Compound; Symmetry; Case; Theory; Remark; Result; expt.
orthorhombic germanium monosulfide; -; -; r2SCAN+rVV10; -; hole effective mass (harmonic mean over directions) 0.458 m_e; hole mass = 2.44 m_e (orthorhombic layered, along c, 77 K, ARPES)
AuAgCs2O2; Fmmm, #69; -; DFT (PBE); doubtful; hole effective mass (harmonic mean over directions) 3.387 m_e; -
ordered Hf0.5Zr0.5Cl4; P2, #3; -; DFT (PBEsol); doubtful; hole effective mass (harmonic mean over directions) 2.054 m_e; -
ZrHfY2O7; Imma, #74; -; DFT (PBE); doubtful; hole effective mass (harmonic mean over directions) 0.810 m_e; -
BiCaS2F; P4/nmm, #129; atomically thin sheet, 1 layer; PBE+D3(BJ); -; hole effective mass (harmonic mean over directions) 0.092 m_e; -
beta-indium monoselenide; -; atomically thin sheet, 1 layer; r2SCAN+D3(BJ)-ATM; -; hole effective mass (harmonic mean over directions) 3.712 m_e; -
ordered GaTe0.5Se0.5; P63mc, #186; atomically thin sheet, 3 layers; SCAN; -; hole effective mass (harmonic mean over directions) 0.213 m_e; -
hafnium germanate; P2/c, #13; -; DFT (PBE); doubtful; hole effective mass (harmonic mean over directions) 2.622 m_e; -
ordered Zn0.75Cd0.25S0.5Se0.5; Fmm2, #42; -; PBE+D3(BJ); -; hole effective mass (harmonic mean over directions) 0.267 m_e; -
Cs2TeSe4; C2/m, #12; -; DFT (PBEsol); doubtful; hole effective mass (harmonic mean over directions) 0.683 m_e; -
Cd6S5Te; P1, #1; -; DFT (PBEsol); doubtful; hole effective mass (harmonic mean over directions) 0.250 m_e; -
1T-HfS2; P-3m1; sheet, 2 layers; GLLB-SC; -; hole effective mass (harmonic mean over directions) 0.303 m_e; -
Al3In2Ga3N8; P-4; -; DFT (PBE); doubtful; hole effective mass (harmonic mean over directions) 1.345 m_e; -
AlIn5P6; Pmm2, #25; -; r2SCAN meta-GGA; -; hole effective mass (harmonic mean over directions) 0.230 m_e; -
AuAgK4SbAs; Cm, #8; -; DFT (PBEsol); -; "hole effective mass (harmonic mean over directions) 1.384 m_e; VRH shear modulus G 9.99 GPa; VRH-averaged elastic modulus E 25.88 GPa; Γ-point frequency of the computational cell's topmost phonon branch 214.5 cm-1; mixing energy relative to K4AgAuSb2 and K4AgAuAs2 in the C2/m structure 2.943 meV per atom"; -
ordered Cd0.5Hg0.5Br2; C2/m, #12; atomically thin sheet, 1 layer; PBEsol+D3(BJ); doubtful; hole effective mass (harmonic mean over directions) 0.829 m_e; -
ordered Sn0.25Ge0.25Si0.5O2; C2, #5; -; vdW-DF2; -; "hole effective mass (harmonic mean over directions) 3.111 m_e; mixing energy relative to GeSiO4 and SnSiO4 in the C2221 structure 1.250 meV per atom"; -
Sn2TiSiO8; P3m1, #156; -; WC; -; hole effective mass (harmonic mean over directions) 3.078 m_e; -
TiHfPbCaO6; Pm, #6; -; DFT (PBEsol); doubtful; hole effective mass (harmonic mean over directions) 1.623 m_e; -
TiAg2KCsTe4; Pma2, #28; -; DFT (PBEsol); doubtful; hole effective mass (harmonic mean over directions) 0.435 m_e; -
ordered BeCd2Zn0.5Hg0.5Se4; Cm, #8; -; PW91; -; hole effective mass (harmonic mean over directions) 0.218 m_e; -
MnCdBr4; -; atomically thin sheet; PBE+U; doubtful; hole effective mass (harmonic mean over directions) 0.799 m_e; -
ordered YSc2In0.5Ga0.5N4; Fmm2, #42; -; DFT-LDA; -; hole effective mass (harmonic mean over directions) 0.376 m_e; -
Al3As2P; I-4m2, #119; -; DFT (PBEsol); -; "hole effective mass (harmonic mean over directions) 0.283 m_e; Γ-point frequency of the computational cell's topmost phonon branch 423.4 cm-1"; -
SnCdS3; R-3, #148; -; DFT (PBE); -; "hole effective mass (harmonic mean over directions) 0.818 m_e; VRH shear modulus G 11.32 GPa; VRH-averaged elastic modulus E 31.96 GPa; second-order elastic constant C11 109.3 GPa; second-order elastic constant C12 61.07 GPa"; -
Zr4Y3LaO14; R-3m, #166; -; PW91; doubtful; hole effective mass (harmonic mean over directions) 0.914 m_e; -
Cs2FI; P4/mbm, #127; -; DFT (PBE); -; "hole effective mass (harmonic mean over directions) 0.875 m_e; VRH shear modulus G 4.86 GPa; VRH-averaged elastic modulus E 12.55 GPa; second-order elastic constant C11 16.72 GPa; second-order elastic constant C12 5.69 GPa; second-order elastic constant C13 4.18 GPa"; -
Ag2Li3F5; Immm, #71; -; vdW-DF; doubtful; hole effective mass (harmonic mean over directions) 5.518 m_e; -
InGaScY3N6; Cm, #8; -; DFT (PBE); -; hole effective mass (harmonic mean over directions) 0.395 m_e; -
CeBaO2F2; R3m, #160; -; DFT (PBE); doubtful; hole effective mass (harmonic mean over directions) 8.107 m_e; -
ordered Ba0.5Sr0.5Ti0.5Zr0.5O3; Pmmm, #47; -; DFT (PBE); -; hole effective mass (harmonic mean over directions) 1.276 m_e; -
Pb3S2Se; P-3m1; -; DFT (PBEsol); doubtful: the gap is so narrow that the bands may be inverted; hole effective mass (harmonic mean over directions) 0.092 m_e; -